{"compound": "Hf4Nb", "space_group": "P-3m1", "method": "AM05", "electronic density of states near the Fermi level (within about 0.2 eV) [states/eV per atom]": 0.894}
{"compound": "CoMoSi", "space_group": "F-43m", "method": "GGA-PBEsol", "a-axis length [Å]": 5.490, "ρ [g/cc]": 7.344, "average nearest-neighbour interatomic distance [Å]": 2.377, "minimum distance from Co to its nearest neighbors [Å]": 2.377, "largest Co–ligand distance in the first coordination shell [Å]": 2.377}
{"compound": "PbSb2O6-type calcium metaantimonate", "space_group": "P-31m", "method": "RPBE", "remark": "doubtful", "directionally averaged hole effective mass (harmonic mean) [m0]": 3.958}
{"compound": "Ca2SbTaO6", "space_group": "I4/m", "system": "at 6 GPa", "method": "PET-OMat-S (machine-learned potential)", "V/N [A^3/atom]": 13.4}
{"compound": "V (vanadium metal)", "space_group": "Im-3m", "system": "under biaxial strain of +0.5% in the (110) plane", "method": "PET-MAD-S 1.6 (machine-learned potential)", "E_strain [meV/atom]": 0.173, "mean biaxial stress (tension positive) [GPa]": 0.479}
{"compound": "Cu2SnAg", "space_group": "P-6m2", "method": "RPBE", "V/N [A^3/atom]": 19.2}
{"compound": "Pt2CuAl6", "space_group": "I4/mmm", "system": "+1.5% biaxial strain in the (001) plane, other dimensions held", "method": "EAM (force field)", "min. optical phonon freq. at Γ (imag. as negative) [cm^-1]": -45.27}
{"compound": "η2-AlCu", "method": "PET-OMAD-S (machine-learned potential)", "V/N [A^3/atom]": 13.6, "expt.": "volume 14.03 Å³/atom (diffraction)"}
{"compound": "Ge4Si3Ta", "space_group": "P-43m", "method": "GFN1-xTB (tight binding)", "remark": "without LO-TO splitting", "ω_max(Γ) [cm^-1]": 332}
{"compound": "Ag2CdTl", "space_group": "Pmm2", "method": "SevenNet-l3i5 (machine-learned potential)", "V/N [A^3/atom]": 21.7}
{"compound": "Ge3Ru4Si", "space_group": "R3", "system": "under biaxial strain of -2.25% in the (0001) plane", "method": "SevenNet-0+D3(BJ) (machine-learned potential)", "E_strain [meV/atom]": 10.29, "mean biaxial stress (tension positive) [GPa]": -5.519}
{"compound": "Hg6Se7Sn2Te", "space_group": "Pm", "method": "GGA-PBEsol", "ρ [g/cc]": 9.137, "average nearest-neighbour interatomic distance [Å]": 2.826, "a-axis length [Å]": 9.978, "lattice constant b [Å]": 4.103, "lattice parameter c [Å]": 9.998, "angle between the a and c axes of the conventional cell [deg]": 109.7}
{"compound": "cadmoselite (cadmium(II) selenide)", "system": "+2% strain along the [0001] axis, no transverse cell relaxation", "method": "rev-vdW-DF2", "E_strain [meV/atom]": 2.675, "tension-positive uniaxial stress [GPa]": 1.463}
{"compound": "L12 Fe3Pt", "space_group": "Pm-3m", "system": "+1% uniaxial strain along [001]", "method": "GGA-PBE", "theoretical electronic band gap [eV]": 0.00}
{"compound": "GaH6K2Li", "space_group": "Fm-3m", "system": "under 3 GPa pressure", "method": "GGA-PBE", "theoretical electronic band gap [eV]": 0.99}
{"compound": "cubic perovskite calcium metastannate", "method": "GGA-PBEsol", "electron band mass [m0]": 0.22}
{"compound": "vacancy-ordered double perovskite cesium hexabromoplatinate(IV)", "method": "optB88-vdW", "V/N [A^3/atom]": 33.7}
{"compound": "SiGe5N8", "space_group": "Pm", "system": "-1.5% uniaxial strain along [010]", "method": "DFT-LDA", "remark": "doubtful", "directionally averaged hole effective mass (harmonic mean) [m0]": 3.522}
{"compound": "Ag7In5", "space_group": "Imm2", "system": "+2.4% uniaxial strain parallel to [100]", "method": "GGA-PBEsol", "V/N [A^3/atom]": 19.2}
{"compound": "cubic perovskite monostrontium ruthenate", "method": "AM05", "electronic density of states near the Fermi level (within about 0.2 eV) [states/eV per atom]": 0.690, "spin polarization ratio near the Fermi energy [%]": 11.29, "maximum atom-resolved spin moment [μ_B]": 0.611, "expt.": "SrRuO3 (perovskite, Pnma): ordered moment 1.4 μB (for Ru, neutron diffraction)"}
{"compound": "MoAl3", "space_group": "I4/mmm", "method": "GGA-PBE", "ΔH_f [eV/atom]": -0.26}
{"compound": "CeB6 (cerium hexaboride)", "space_group": "Pm-3m", "system": "+1% strain along the [111] axis, no transverse cell relaxation", "method": "GGA-PBE", "remark": "doubtful", "electronic density of states near the Fermi level (within about 0.2 eV) [states/eV per atom]": 0.769, "spin polarization ratio near the Fermi energy [%]": 69.55}
{"compound": "pyrite-type ruthenia", "method": "r²SCAN", "compression modulus [GPa]": 312, "expt.": "bulk modulus 399 GPa (cubic Pa-3)"}
{"compound": "Cd2MnSeTe2", "space_group": "Imm2", "method": "DFT-LDA", "maximum atom-resolved spin moment [μ_B]": 4.681}